{"formula": "silica", "sg": "P6222", "case": "-2.25% axial strain in the [0001] direction", "xc": "LDA", "energy difference ΔE with respect to the unstrained lattice [meV/atom]": 1.792, "uniaxial tensile stress (negative in compression) [GPa]": -1.807}
{"formula": "Rb5CuSe3", "sg": "P-62m", "case": "(11-20) plane strained biaxially by +3%, remaining dimensions unchanged", "xc": "PBE", "remark": "doubtful: the gap is so narrow that the bands may be inverted", "hole effective mass m_h* harmonically averaged over directions [m_e]": 2.876}
{"formula": "Ge5Sn7", "sg": "P3m1", "xc": "GFN1-xTB (tight binding)", "volume [A^3/atom]": 30}
{"formula": "TaRe2S5Se", "case": "2D sheet", "xc": "optB88-vdW", "theoretical band gap [eV]": 0.0}
{"formula": "bcc vanadium", "case": "ε_biax = +1.5% in the (110) plane", "xc": "EAM (force field)", "volume [A^3/atom]": 14, "lab value": "unstrained V (Im-3m): volume = 13.94 Å³/atom (diffraction)"}
{"formula": "InGaO3", "sg": "R32", "xc": "LDA", "remark": "doubtful", "hole effective mass m_h* harmonically averaged over directions [m_e]": 2.272}
{"formula": "Fe2CoNi", "sg": "P4/mmm", "case": "-2.25% axial strain in the [100] direction", "xc": "PBEsol", "volume [A^3/atom]": 11}
{"formula": "Co3RhAl4", "sg": "Im-3m", "case": "-1.5% biaxial strain in the (110) plane", "xc": "PBE", "volume [A^3/atom]": 12}
{"formula": "Ru6Ge2Si", "sg": "P-6", "case": "same cell size and shape as Pd6Ge2Si", "xc": "PBEsol", "theoretical band gap [eV]": 0.0}
{"formula": "InGaO2", "sg": "P4mm", "xc": "MACE-MPA-0 (machine-learned potential)", "remark": "doubtful: it includes the strain energy of another functional's geometry", "ΔH_f [eV/atom]": -1.2}
{"formula": "Ni2RuCuAl2", "sg": "P-4m2", "case": "at 10 GPa", "xc": "PBEsol", "lattice parameter a [angstrom]": 4.014, "cell length c [angstrom]": 5.162, "ρ [g cm⁻³]": 6.708, "mean distance to the closest neighbouring atom [angstrom]": 2.343, "min. Ni–1NN distance [angstrom]": 2.358, "longest Ni–X distance (X = first-shell neighbor) [angstrom]": 2.843}
{"formula": "tungsten disulfide", "case": "2D sheet, both in-plane lattice constants changed by +2%", "xc": "Stillinger-Weber (force field)", "remark": "without LO-TO splitting", "highest phonon wavenumber at q = 0 (without LO–TO splitting) [cm-1]": 487}
{"formula": "21R-silicon carbide", "case": "-0.75% axial strain in the [1-100] direction", "xc": "PBE", "theoretical band gap [eV]": 1.7, "lab value": "unstrained SiC (21R, R3m): band gap = 2.86 eV (4.2 K, indirect, exciton gap (exciton binding energy not added))"}
{"formula": "Ti6GaSn", "sg": "P-6m2", "xc": "SevenNet-l3i5 (machine-learned potential)", "remark": "without LO-TO splitting", "highest phonon wavenumber at q = 0 (without LO–TO splitting) [cm-1]": 245}
{"formula": "arsenic telluride", "sg": "C2/m", "xc": "SevenNet-l3i5+D3(BJ) (machine-learned potential)", "remark": "without LO-TO splitting", "highest phonon wavenumber at q = 0 (without LO–TO splitting) [cm-1]": 184, "lab value": "highest zone-centre phonon = 200 cm⁻¹ (alpha, monoclinic, powder, 300 K, Raman spectroscopy)"}
{"formula": "rock-salt InN", "sg": "Fm-3m", "case": "+1.5% biaxial strain in the (001) plane, other dimensions held", "xc": "RPBE", "energy difference ΔE with respect to the unstrained lattice [meV/atom]": 5.653, "mean biaxial stress (tension positive) [GPa]": 4.562}
{"formula": "WIrO4", "sg": "Pmmm", "xc": "MACE-MPA-0 (machine-learned potential)", "remark": "doubtful: it relaxed to a cell whose proportions differ from the given one's by over 8%", "modulus of rigidity (Hill average) [GPa]": 48.61, "aggregate Young's modulus Y (VRH) [GPa]": 135.4}
{"formula": "InGaAlP3", "sg": "Cm", "xc": "SevenNet-0 (machine-learned potential)", "remark": "without LO-TO splitting", "highest phonon wavenumber at q = 0 (without LO–TO splitting) [cm-1]": 386}
{"formula": "zirconium oxysulfide", "sg": "P213", "xc": "PBEsol", "volume [A^3/atom]": 15, "lab value": "volume = 15.40 Å³/atom (diffraction)"}
{"formula": "Co4HfZrSi4", "sg": "Cmmm", "case": "external pressure of 2.5 GPa", "xc": "PW91", "density of states within about 0.2 eV of the Fermi energy [states/eV per atom]": 0.525}
{"formula": "cubic titanium dioxide", "sg": "Fm-3m", "xc": "GW (G₀W₀@PBE)", "theoretical band gap [eV]": 2.3, "lab value": "TiO2 (phase not stated): band gap = 3.05 eV (at T above 800 K)"}
{"formula": "Nb2CrN3", "sg": "P-6m2", "xc": "SevenNet-l3i5 (machine-learned potential)", "ΔH_f [eV/atom]": -0.7}
{"formula": "NiAg2Hg", "sg": "C2/m", "case": "ε_biax = +0.8% in the (100) plane", "xc": "MACE-MPA-0 (machine-learned potential)", "energy difference ΔE with respect to the unstrained lattice [meV/atom]": 0.775, "mean biaxial stress (tension positive) [GPa]": 0.925}
{"formula": "TiWO5", "sg": "Amm2", "case": "ε_biax = -1.2% in the (001) plane", "xc": "vdW-DF-C09", "volume [A^3/atom]": 13}
{"formula": "CsLuSn2O6", "sg": "I-42m", "xc": "PBE", "volume [A^3/atom]": 14}
{"formula": "rock-salt GeSe", "sg": "Fm-3m", "case": "at 3 GPa", "xc": "MACE-MPA-0 (machine-learned potential)", "volume [A^3/atom]": 22, "lab value": "GeSe (Pnma) at ambient pressure: volume = 22.91 Å³/atom (diffraction)"}
{"formula": "Sc2Ge2Te5", "sg": "P-3m1", "case": "-2.25% biaxial strain in the (0001) plane, other dimensions held", "xc": "rev-vdW-DF2", "energy difference ΔE with respect to the unstrained lattice [meV/atom]": 9.632, "mean biaxial stress (tension positive) [GPa]": -2.473}
{"formula": "MoCrC2", "sg": "P63/mmc", "xc": "LAK", "remark": "doubtful: it includes the strain energy of another functional's geometry", "ΔH_f [eV/atom]": 0.3}
{"formula": "Ga4PN3", "sg": "P-43m", "xc": "SevenNet-0 (machine-learned potential)", "volume [A^3/atom]": 14}
{"formula": "Ba2ZrSnO6", "sg": "P4/mmm", "xc": "SevenNet-0 (machine-learned potential)", "volume [A^3/atom]": 15}
{"formula": "trigonal Te", "sg": "P3121", "case": "-1.5% biaxial strain in the (0001) plane", "xc": "LDA", "lowest zone-center optical phonon frequency (negative if imaginary) [cm-1]": 77.50}
{"formula": "CoPtPdNi", "sg": "Pm", "case": "-0.5% biaxial strain in the (001) plane", "xc": "PBEsol", "magnetic moment [μB/atom]": 0.8}